Calculated properties

orthorhombic CaZn3O4 (space group Amm2), +2% equibiaxial strain in (010) by DFT-LDA -> conduction-band effective mass 0.23 m_0
27R-SiC (space group R3m), +1% uniaxial strain along [1-100] by EDIP (force field) -> mean atomic volume 10.4 A^3/atom [observed: unstrained SiC (27-layer polytype, R3m): volume = 10.34 Å³/atom (diffraction)]
monoclinic NbMoS3 (space group P21/m), applied [001]–[010] shear of +1.5% by WC -> electronic density of states near the Fermi level (within about 0.2 eV) 0.354 states/eV per atom
monoclinic CoNi2Mn (space group P2/m) by SevenNet-l3i5 (machine-learned potential) -> min. optical phonon freq. at Γ (imag. as negative) 103.8 1/cm
orthorhombic TaSbO5 (space group Amm2) by SCAN -> direction-averaged hole mass m_h (harmonic mean) 1.810 m_0
rhombohedral Mn2TiSnO6 (space group R3) by GGA-PBE -> formation enthalpy -1.94 eV atom⁻¹
trigonal RuCu9Al2 (space group P-3m1), under an applied pressure of 10 GPa by SevenNet-0 (machine-learned potential) -> mean atomic volume 11.7 A^3/atom
Al3B5N4As4 (space group Cm) by optB88-vdW (remark: doubtful: the average over energy may be far from the value at the Fermi level itself, and can even change the other way) -> electronic density of states near the Fermi level (within about 0.4 eV) 0.134 states/eV per atom
tetragonal La2NiAl8 (space group P4/mmm) by GGA-PBE -> crystallographic density D_x 4.173 g/cc, average nearest-neighbour interatomic distance 2.832 Å, lattice parameter a 4.368 Å, lattice constant c 11.52 Å, mean bond length between the Ni site and its 8 nearest neighbours 2.550 Å
tetragonal CaCdO2 (space group P4/mmm) by GGA-PBEsol -> lattice parameter a 3.345 Å, lattice constant c 4.717 Å, crystallographic density D_x 5.805 g/cc, average nearest-neighbour interatomic distance 2.359 Å
monoclinic SnSi2 (space group C2/m) by GGA-PBEsol -> electronic density of states near the Fermi level (within about 0.4 eV) 0.152 states/eV per atom
cubic Nb4C3N (space group Pm-3m), fixed Zr4C3N cell by GGA-PBEsol -> G_Hill 137.0 GPa, aggregate Young's modulus Y (VRH) 323.1 GPa, single-crystal elastic constant C11 359.7 GPa, single-crystal elastic constant C12 71.66 GPa, single-crystal elastic constant C44 132.6 GPa
stannite Cu2HgGeS4 (space group I-42m), +2% equibiaxial strain in (001) by r²SCAN -> mean atomic volume 20.2 A^3/atom [observed: unstrained Cu2HgGeS4 (I-42m): volume = 19.84 Å³/atom (diffraction)]
MgZnSe2 (space group R3m) by DFT-LDA -> formation enthalpy -0.90 eV atom⁻¹
AgAuMn2As2 (space group P-4m2) by GGA-PBE -> electronic density of states near the Fermi level (within about 0.2 eV) 0.443 states/eV per atom, spin polarization near the Fermi level -12.25 %, highest spin moment of any atom 3.418 μ_B
Ti2NbVN4 (space group C2/m), -0.8% biaxial strain in the (100) plane by GFN1-xTB (tight binding) -> mean atomic volume 8.1 A^3/atom
hexagonal HfSiO4 (space group P-6m2), biaxially strained by +2% in the (10-10) plane, cell otherwise fixed by r²SCAN -> average nearest-neighbour interatomic distance 1.715 Å, shortest O–neighbor distance in the first coordination shell 1.629 Å, longest O bond length in the first coordination shell 1.969 Å
TiO2-II (space group Pbcn), under uniaxial strain of +1.6% in the [001] direction by GGA-PBEsol -> min. optical phonon freq. at Γ (imag. as negative) 141.9 1/cm, ⟨ε_∞⟩ 7.583, zero-frequency electronic refractive index (directional average) 2.754 [observed: unstrained TiO2 (phase not stated): refractive index = 2.6 (at 1060 nm, 298 K); unstrained TiO2 (rutile, P42/mnm): electronic permittivity = 7.37 (weighted mean over directions)]
monoclinic Hf3TaTi2N6 (space group C2/m), -1.5% equibiaxial strain in (001) by PET-OMAD-S (machine-learned potential) -> mean atomic volume 10.4 A^3/atom
trigonal Mg5NdCr4 (space group P-3m1) by GGA-PBE -> mean atomic volume 23.0 A^3/atom
SnS2, atomically thin sheet by HSE -> ionization potential 7.42 eV
InGa4N4Sb (space group R3m) by GGA-PBEsol -> calculated bandgap 0.00 eV
Hf4Sn3 (space group P6/mmm) by PET-OMat-S (machine-learned potential) (remark: without LO-TO splitting) -> top zone-centre optical mode 238 1/cm
rhombohedral VAl5 (space group R-3c), +2% equibiaxial strain in (0001) by r²SCAN -> electronic density of states near the Fermi level (within about 0.4 eV) 0.343 states/eV per atom
GeSe, atomically thin sheet, biaxial in-plane strain ε = -2% by DFT-LDA -> calculated smallest direct gap 0.693 eV
B2NP (space group Cmm2) by PBEsol0 -> calculated smallest direct gap 2.614 eV
tetragonal V2N (space group I41/amd) by PET-MAD-S 1.6 (machine-learned potential) -> G_Hill 104.8 GPa, aggregate Young's modulus Y (VRH) 274.7 GPa, single-crystal elastic constant C11 486.8 GPa, single-crystal elastic constant C12 190.9 GPa, single-crystal elastic constant C13 124.1 GPa, single-crystal elastic constant C33 365.5 GPa
trigonal Ge2SbGaSe5 (space group P3m1) by DFT-LDA (remark: without LO-TO splitting) -> top zone-centre optical mode 219 1/cm
Al4P3As (space group Amm2), +2% biaxial strain in the (001) plane by HSE06@PBE -> calculated smallest direct gap 1.996 eV
tetragonal Pb2ScTaO6 (space group P4/mmm), under an applied pressure of 8 GPa by GGA-PBE (remark: doubtful) -> conduction-band effective mass 0.45 m_0
HfNbP2 (space group P-6m2), -0.75% uniaxial strain along [1-100] by GGA-PBEsol -> electronic density of states near the Fermi level (within about 0.2 eV) 0.431 states/eV per atom, strain-induced change in total energy 0.542 meV per atom, uniaxial stress (tension positive) -1.361 GPa
tetragonal ordered Mg0.5Zn0.5O (space group P-4m2) by MACE-MPA-0 (machine-learned potential) -> single-crystal elastic constant C44 70.29 GPa, Voigt-Reuss-Hill Poisson ratio ν_VRH 0.337, isotropic aggregate V_P 6.576 km/s, shear sound speed (polycrystalline) 3.257 km/s, Debye temperature from elastic wave velocities 472.1 K